Calculated properties

Compound  Space group  Case  Theory  Remark  Calculated bandgap energy [eV]  expt.
SnSi4C5  I-4m2  -  GFN1-xTB (tight binding)  -  1.82  -
(0001) hexagonal LaCl3 surface  -  6.5 Å film  PBEsol  -  3.76  bulk LaCl3 (P63/m): band gap = 7.0 eV
(0001) alpha-quartz SiO2 surface  P3221  5.5 Å film  r2SCAN  -  4.04  bulk SiO2 (α-quartz, P3121): band gap = 8.9 eV
CrSiTe3  R-3  sheet, 1 layer  HSE06  -  1.03  bulk CrSiTe3 (layered rhombohedral R-3): band gap = 0.4 eV (single crystal, 300 K, UV-visible absorption)
Y4C4I3Br  -  sheet  PBE  -  0.00  -
(110) chalcopyrite CuGaSe2 surface  -  4.0 Å film  LDA  -  1.87  bulk CuGaSe2 (chalcopyrite, I-42d): band gap = 1.68 eV
GaAl2P2As  Imm2  (010) surface, 17.8 Å film  PBE  -  1.02  -
(10-10) dhcp Co surface  -  6.5 Å film  PBE  -  0.00  bulk Co (A1, Fm-3m): band gap = 0 eV (metallic, no gap)
Mn3Ge  P63/mmc  -  PBE  -  0.00  Mn3Ge (phase not stated): band gap = 0 eV (a metal, no gap)
InGaP2  Pmn21  -  HSE06@PBE  -  1.84  InGaP2 (phase not stated): band gap = 1.8 eV
PtNiTe2  R3m  -  LDA  -  0.00  -
AuInNI  C2  -  PBE+D3(BJ)  doubtful: the gap is so narrow that the bands may be crossed or inverted  0.11  -
zinc-blende TiC  F-43m  -  HSE06  -  1.13  -
ZnSe  -  (110) film, about 8 Å thick  PBE0@PBE  -  3.64  -
(100) BaAgNiP2 surface  I-4m2  8.2 Å film  LDA  -  0.00  -
zircon-type HfSiO4  -  -  HSE06  -  7.11  HfSiO4 (amorphous): band gap = 6.0 eV
TaN  -  (11-20) film, about 7 Å thick  HSE06  -  0.00  -
MgSiN2  P3m1  -  r2SCAN  -  2.05  MgSiN2 (wurtzite-type superstructure, orthorhombic, Pna21): band gap = 5.6 eV (powder, X-ray absorption and emission spectroscopy)
(100) monoclinic CoGe surface  -  11.3 Å film  r2SCAN  -  0.00  bulk CoGe (P213): band gap = 0 eV (metallic, no gap)
CuAg3I4  P-43m  -  PBEsol0  doubtful: the pseudopotential, basis or grid may have caused an error  2.66  -
CoFe  P-6m2  (11-20) surface, 8.7 Å film  PBE  -  0.00  bulk CoFe (phase not stated): band gap = 0 eV (metallic, no gap)
(11-20) CaCd2P2 surface  P-3m1  6.5 Å film  PBE0@PBE  -  1.75  bulk CaCd2P2 (P-3m1): band gap = 1.58 eV (powder, photoluminescence)
GaSbSe2Te  R3m  sheet, 2 layers  PBE+D3  -  0.00  -
In2GaAs3  I-4m2  -  HSEsol  -  0.52  -